First-principles data

CdZnS2 in R3m (-3% biaxial strain in the (0001) plane) was studied in AM05, where its volume equals 21.3 Å³/atom.
When unstrained CuCl (P63mc) is measured, the volume is 21.25 Å³/atom (diffraction). Within DFT-LDA, wurtzite CuCl in P63mc (-3% biaxial strain in the (0001) plane) is found to have a volume of 17.7 Å³/atom.
Sr2HfPbO6 in I4/m was studied in PW91, where its volume equals 14.7 Å³/atom.
Within MACE-MPA-0 (machine-learned potential), Mg3CuO4 in Cm is found to have a volume of 11.3 Å³/atom.
Within GGA-PBE, Ba2ScGaO4F2 in I4/mmm is found to have a volume of 14.2 Å³/atom.
Within MACE-MPA-0 (machine-learned potential), Pb2SnTiO6 in P21/c is found to have a volume of 13.2 Å³/atom.
Within LAK, Cu4SbAs in P4mm (+2.25% biaxial strain in the (001) plane) is found to have a volume of 16.5 Å³/atom.
Within GGA-PBEsol, Zr3MoN4 in Cmmm (+1.5% uniaxial strain along [010]) is found to have a volume of 11.4 Å³/atom.
Zn6TeS2Se3 in C2 was studied in GGA-PBEsol, where its volume equals 22.1 Å³/atom.
MgMnSe2 in Cm (+1% biaxial strain in the (001) plane) was studied in PET-OMat-S+D3(BJ) (machine-learned potential), where its volume equals 25.4 Å³/atom.
Hg2Sn in Fm-3m was studied in PET-OMat-S (machine-learned potential), where its volume equals 30.0 Å³/atom.
Sn2GeSi in R3m was studied in GGA-PBEsol, where its volume equals 27.7 Å³/atom.
As measured, unstrained TiS2 (P-3m1) has a volume of 19.14 Å³/atom (diffraction). titanium disulfide (TiS2) in P-3m1 (+2.25% uniaxial strain along [11-20]) was studied in PBE+D3(BJ), where its volume equals 18.2 Å³/atom.
Within PET-OMat-S (machine-learned potential), Ga3PAsSb in Cm is found to have a volume of 24.7 Å³/atom.
Li4NbCu3O8 in C2/m (+1.5% biaxial strain in the (001) plane) was studied in MACE-MPA-0 (machine-learned potential), where its volume equals 10.2 Å³/atom.
Within MACE-MPA-0 (machine-learned potential), GaAl2BP4 in Pm is found to have a volume of 18.5 Å³/atom.